Calculated properties

FeCr3O6 (R3) / DFT (r2SCAN) / largest atomic moment: 3.76 μB / magnetisation: 0.48 T / lead of parallel spins over the best other order: -129 meV per magnetic atom
TaOI3 (C2/m) / DFT (r2SCAN) / electronic permittivity by r2SCAN: 5.84
Rb2CdSnO4 (I-4, No. 82) / DFT (r2SCAN) / net moment: 0.00 μB/atom
Cs2NaAuBr6 (I4/mmm, No. 139) / HSEsol / calculated band gap: 1.66 eV
defect chalcopyrite Hg2SnSe4 (I-4) / DFT (PBE) / net moment: 0.00 μB/atom
double perovskite Ca2CrReO6 / r2SCAN+rVV10 / energy of formation: -2.65 eV/atom
YbCuP (P-62m, No. 189) / DFT (r2SCAN) / energy of formation: -0.95 eV/atom
NiAs-type TiTe / DFT (PBE) / volume: 21.4 Å³/atom; vs expt.: volume = 20.34 Å³/atom (diffraction)
FeAsO4 (P3121) / r2SCAN+U / largest atomic moment: 3.84 μB / magnetisation: 0.00 T / lead of parallel spins over the best other order: -14 meV per magnetic atom; vs expt.: FeAsO4 (P21/c): ordered moment = 4.01 μB (for Fe, 4.2 K, time-of-flight neutron powder diffraction)
Cs2P3 (Fmmm, No. 69), gap: HSE06, wavelength: 589, thickness: 500 / r2SCAN with independent particles and HSE06's gap, at long wavelengths / long-wave refractive index by independent particles: 2.43 / long-wave birefringence by independent particles: 0.562
Mn6Ir2N (I4/mmm, No. 139) / DFT (r2SCAN) / energy of formation: -0.39 eV/atom
3R-WS2 (R3m, No. 160) / r2SCAN+D4 / step in the vacuum level across a free layer: 0.00 eV
Li3PdF5 (Cmcm, No. 63) / DFT (r2SCAN) / largest atomic moment: 1.24 μB / magnetisation: 0.00 T / lead of parallel spins over the best other order: -221 meV per magnetic atom
Lu2Fe3Si (R-3m) / DFT (r2SCAN) / net moment: 0.00 μB/atom
γ-FeO(OH) (Cmc21) / DFT (r2SCAN) / largest atomic moment: 3.82 μB / magnetisation: 0.00 T / lead of parallel spins over the best other order: -175 meV per magnetic atom; vs expt.: FeO(OH) (α (goethite), Pnma): ordered moment = 4 μB (for Fe); FeO(OH) (α, goethite, Pnma): saturation magnetisation = 0.0025 T (298 K, approximate, weak ferromagnetism of antiferromagnet)
LaF3 (P6_3/mmc, No. 194) / optB86b-vdW / density: 5.93 g/cm³ / energy above competing phases: 21 meV/atom; vs expt.: LaF3 (P-3c1): density = 6 g/cm³